Computed values

r2SCAN+U gives LiMn4CrO8 (Cm) a largest atomic magnetic moment of 3.98 Bohr magnetons, a μ_0M of 0.71 T and a lowest energy among non-FM spin configurations, referenced to FM of -8 meV per magnetic atom.
DFT-r2SCAN predicts that Fe2Be (I4/mcm, #140) has a largest atomic magnetic moment of 2.67 Bohr magnetons, a μ_0M of 1.87 T, an abs((N_↑ − N_↓)/(N_↑ + N_↓)) at E_F of 34 % and a lowest energy among non-FM spin configurations, referenced to FM of 179 meV per magnetic atom.
r2SCAN+U gives Cs3NiGeO5 (P-1, #2) (remark: the magnetic order is undecided) a largest atomic magnetic moment of 0.83 Bohr magnetons, a μ_0M of 0.05 T and a lowest energy among non-FM spin configurations, referenced to FM of 0.0 meV per magnetic atom.
r2SCAN+U gives Sr5Co2Fe2O11 (I4/mmm, #139) a largest atomic magnetic moment of 3.73 Bohr magnetons, a μ_0M of 0.00 T and a lowest energy among non-FM spin configurations, referenced to FM of -158 meV per magnetic atom.
DFT-r2SCAN predicts that LiTiN2 (I-42d, #122) has a largest atomic magnetic moment of 0.41 Bohr magnetons, a μ_0M of 0.23 T, an abs((N_↑ − N_↓)/(N_↑ + N_↓)) at E_F of 100 % and a lowest energy among non-FM spin configurations, referenced to FM of 24 meV per magnetic atom.
DFT-r2SCAN predicts that CaMnTeO6 (P312, #149) has a largest atomic magnetic moment of 2.50 Bohr magnetons, a μ_0M of 0.00 T and a lowest energy among non-FM spin configurations, referenced to FM of -4 meV per magnetic atom.
Measurements on LiMnO2 (Pmmn) find an ordered moment of 3.69 μB (for Mn, at 11 K, by neutron diffraction, on a powder). r2SCAN+U+rVV10 predicts that lithium manganese(III) oxide (LiMnO2) (Pnma, #62) has a largest atomic magnetic moment of 3.29 Bohr magnetons, a μ_0M of 0.00 T and a lowest energy among non-FM spin configurations, referenced to FM of -48 meV per magnetic atom.
DFT-r2SCAN predicts that ScFe3C2 (P6/mmm, #191) (remark: the magnetic order is undecided) has a largest atomic magnetic moment of 1.02 Bohr magnetons, a μ_0M of 0.51 T, an abs((N_↑ − N_↓)/(N_↑ + N_↓)) at E_F of 49 % and a lowest energy among non-FM spin configurations, referenced to FM of 3 meV per magnetic atom.
DFT-r2SCAN predicts that Hg3Nb2Se4 (Imm2, #44) has a largest atomic magnetic moment of 0.34 Bohr magnetons, a μ_0M of 0.00 T and an abs((N_↑ − N_↓)/(N_↑ + N_↓)) at E_F of 7 %.
DFT-r2SCAN predicts that V3Cr2B12 (P6/mmm) has a largest atomic magnetic moment of 0.97 Bohr magnetons, a μ_0M of 0.13 T, an abs((N_↑ − N_↓)/(N_↑ + N_↓)) at E_F of 17 % and a lowest energy among non-FM spin configurations, referenced to FM of 14 meV per magnetic atom.
r2SCAN+U gives AgCoF3 (Imma, #74) a largest atomic magnetic moment of 2.63 Bohr magnetons, a μ_0M of 0.00 T and a lowest energy among non-FM spin configurations, referenced to FM of -36 meV per magnetic atom.
r2SCAN+U gives Mn3In2O8 (C2/m, #12) a largest atomic magnetic moment of 3.33 Bohr magnetons, a μ_0M of 0.00 T and a lowest energy among non-FM spin configurations, referenced to FM of -12 meV per magnetic atom.
In the lab, FeF2 (P42/mnm) shows an ordered moment of 4 μB (for Fe, 23 K). In the lab, FeF2 (amorphous) shows a saturation moment per atom of 1.3 μB (film, approximate; saturated at high field, below 21 K, magnetization). r2SCAN+U predicts that iron(II) fluoride (FeF2) (C2/m, #12) (remark: the magnetic order is undecided) has a largest atomic magnetic moment of 3.51 Bohr magnetons, a μ_0M of 1.22 T and a lowest energy among non-FM spin configurations, referenced to FM of -0.2 meV per magnetic atom.
In the lab, NiMnF6 (phase not stated) shows a saturation moment per atom of 0.569 μB (4.2 K). r2SCAN+U gives NiMnF6 (Fm-3m, #225) a largest atomic magnetic moment of 2.58 Bohr magnetons, a μ_0M of 0.54 T and a lowest energy among non-FM spin configurations, referenced to FM of 31 meV per magnetic atom.
As measured, FeVO4 (P-1) has an ordered moment of 4.51 μB (for Fe, the largest of three sites, along the ellipse's major axis, at 2 K, by neutron diffraction). r2SCAN+U gives iron vanadate (FeVO4) (P21/c, #14) a largest atomic magnetic moment of 3.86 Bohr magnetons, a μ_0M of 0.00 T and a lowest energy among non-FM spin configurations, referenced to FM of -14 meV per magnetic atom.
DFT-HSE06 gives LiBi2OsO6 (R3, #146) a largest atomic magnetic moment of 1.37 Bohr magnetons, a μ_0M of 0.00 T and a lowest energy among non-FM spin configurations, referenced to FM of -29 meV per magnetic atom.